Calculated properties

formula  space group  theory  formation enthalpy [eV per atom]  measured
skutterudite Ru4CeP12  -  PBE0  -0.88  -
cubic niobium mononitride  -  rVV10  -0.99  NbN (phase not stated): formation enthalpy -237.42 kJ/mol (298 K)
tetrahedrite Cu12Sb4S13  -  r²SCAN0  -0.37  formation enthalpy -929.8 kJ/mol (powder, 298 K, EMF with a Cu+ solid electrolyte)
Mg2GeSe4  Pnma  LAK  -0.92  -